{"compound": "Ge2N2O", "space_group": "Cmc21", "system": "neutral N vacancy, 30 atoms per supercell", "method": "PBE", "net spin magnetic moment per cell [μB]": 0.999, "largest local spin magnetic moment μ_spin [μB]": 0.172}
{"compound": "Pt2Mo-type VNi2", "space_group": "Immm", "system": "(100) surface, film thickness 6.2 Å", "method": "r2SCAN", "N(E) within ~0.2 eV of E_F [states/eV per atom]": 1.103}
{"compound": "ZrTiN2O", "space_group": "Cc", "method": "r2SCAN+rVV10", "calculated energy gap [eV]": 1.96}
{"compound": "ordered In0.5Al0.5P0.25Sb0.75", "space_group": "Pmm2", "system": "Sn dopant on an In site (next to 4 Sb), 12.5% Sn doping", "method": "PBEsol", "lattice parameter a [Å]": 4.408, "b-axis lattice constant [Å]": 8.668, "lattice parameter c [Å]": 6.173, "mean dopant–neighbour distance over the 4 closest atoms [Å]": 2.824, "relative change in volume per atom [%]": 0.681}
{"compound": "ordered ZrSe1.5S0.5", "space_group": "Cm", "method": "PET-OMat-S+D3(BJ) (machine-learned potential)", "average volume per atom [Å^3/atom]": 23.8}
{"compound": "In6P4SbAs", "space_group": "C222", "system": "neutral In vacancy (next to 4 P), 24-atom supercell, referenced to the pure elements", "method": "r2SCAN", "defect formation enthalpy ΔH_f [eV]": 4.42}
{"compound": "NaBaP (sodium barium phosphide)", "space_group": "P-62m", "system": "(10-10) surface, film thickness 13.6 Å", "method": "B3LYP", "EA [eV]": 1.31}
{"compound": "CoFe", "system": "(110) film, about 12 Å thick, with Ti for the outermost Fe", "method": "LDA", "avg. NN distance r_NN [Å]": 2.368, "thickness excluding van der Waals radii [Å]": 10.24, "distance from a substituted site to the nearest host atom in the film [Å]": 2.421}
{"compound": "ordered Hg0.25Zn0.75S", "space_group": "Cm", "system": "(010) surface, film thickness 9.8 Å", "method": "PBE", "avg. NN distance r_NN [Å]": 2.343, "separation of the film's two opposite outermost atomic planes [Å]": 8.488, "minimum atomic pair distance r_min [Å]": 2.266}
{"compound": "MoOs intermetallic", "space_group": "P-6m2", "system": "(11-20) surface, film thickness 5.5 Å", "method": "PBEsol", "N(E) within ~0.2 eV of E_F [states/eV per atom]": 0.931}
{"compound": "body-centered cubic Au", "system": "(110) surface, film thickness 9.2 Å", "method": "PBE+D3(BJ)", "workfunction [eV]": 5.08, "expt.": "Au (fcc, Fm-3m): work function 5.37 eV ((110) face)"}
{"compound": "ZrPtS4 (zirconium platinum sulfide)", "space_group": "P2/m", "method": "PBE+D3(BJ)", "average volume per atom [Å^3/atom]": 19.7}